Simulation summary

Q: What does r²SCAN give for Co3MgSiB [P-62m] (spin-unpolarized)?
A: The mean atomic volume is 10 Å3/atom.

Q: What does r²SCAN give for jacutingaite-type Pd2HgSe3?
A: The mean atomic volume is 21 Å3/atom.

Q: What does r²SCAN give for BeBaRbF5 [P3m1]?
A: The mean atomic volume is 16 Å3/atom.

Q: What does r²SCAN give for AgO [R-3]?
A: The mean atomic volume is 13 Å3/atom.
Experimentally, AgO (C2/c) has a volume of 13.31 Å³/atom (diffraction).

Q: What does r2SCAN+rVV10 give for LiScZn4 [Pmmm]?
A: The mean atomic volume is 16 Å3/atom.

Q: What does r2SCAN+rVV10 give for NdPt2O4 [P42/mmc]?
A: The mean atomic volume is 14 Å3/atom.

Q: What does r2SCAN+rVV10 give for As2SeS2 [P21]?
A: The mean atomic volume is 25 Å3/atom.

Q: What does r2SCAN+rVV10 give for SrIn3 [I4/mcm]?
A: The mean atomic volume is 28 Å3/atom.